When monoclinic Pt3PdSi4 [P2_1/m, monoclinic] is calculated with GGA-PBE, the computed bandgap energy is 0.00 eV. We ran r2SCAN+rVV10 on a two-dimensional crystal of monoclinic HfTiS2Se2 [Pm, monoclinic] (2-layer stack) (remark: doubtful: the gap is so narrow that the bands may be crossed or inverted) and found that its computed bandgap energy is 0.12 eV. When the (001) surface of Au4Ag [C2/m] (6.1 Å film) is calculated with GGA-PBE, the computed bandgap energy is 0.00 eV. We ran GGA-PBE on ferruccite (NaBF4) [Cmcm, orthorhombic] and found that its computed bandgap energy is 8.27 eV. When LiSr3AsO6 [R-3c] is calculated with GGA-PBE, the computed bandgap energy is 3.07 eV. Measurements on Ga0.2In0.8Sb (alloy, F-43m) find a band gap of 0.23 eV (polycrystal, 300 K, electrical and optical). When rhombohedral In4GaSb5 [R3m, rhombohedral] is calculated with r2SCAN meta-GGA, the computed bandgap energy is 0.00 eV. Experimentally, bulk SiC (2H, P63mc) has a band gap of 3.3 eV (298 K, indirect, approximate). When wurtzite SiC (11-20) (9.3 Å layer with hydrogen surface passivation) is calculated with WC, the computed bandgap energy is 2.76 eV. When GeO2 (P42/mnm) is measured, the band gap is 4.68 eV (rutile, 10 K, optical absorption). When rutile GeO2 [P42/mnm] is calculated with HSE06@PBE, the computed bandgap energy is 3.43 eV.